DFT results

Experiment gives K3 Sb1 Se4 (R3c) a volume of 31.74 Å³/atom (diffraction). According to PBEsol, K3 Sb1 Se4 in R3c has an atomic volume of 31.5 Å3/atom. As measured, Se1 Ta2 (P4/nmm) has a volume of 18.67 Å³/atom (diffraction). According to MACE-MPA-0 (machine-learned potential), Se1 Ta2 in P4/nmm has an atomic volume of 19.2 Å3/atom. According to vdW-DF-cx, Cu4 Ti3 W1 in I4mm has an atomic volume of 13.8 Å3/atom. According to MACE-MPA-0 (machine-learned potential), La1 O6 Ru1 Sr2 in R-3 has an atomic volume of 15.1 Å3/atom. At the LDA level, Ga3AlN2As2 in Cmm2 shows an atomic volume of 15.8 Å3/atom. According to r²SCAN+D3(BJ), Bi3 I3 Pt4 Tl2 in Cm has an atomic volume of 28.5 Å3/atom. In experiments on LaPt5 (P6/mmm), the volume is 18.42 Å³/atom (diffraction). According to SevenNet-l3i5 (machine-learned potential), LaPt5 in P6/mmm has an atomic volume of 19.1 Å3/atom. When Si (Fd-3m) is measured, the volume is 20.02 Å³/atom (298 K, diffraction). According to r²SCAN, bct Si in I4/mmm has an atomic volume of 21.3 Å3/atom.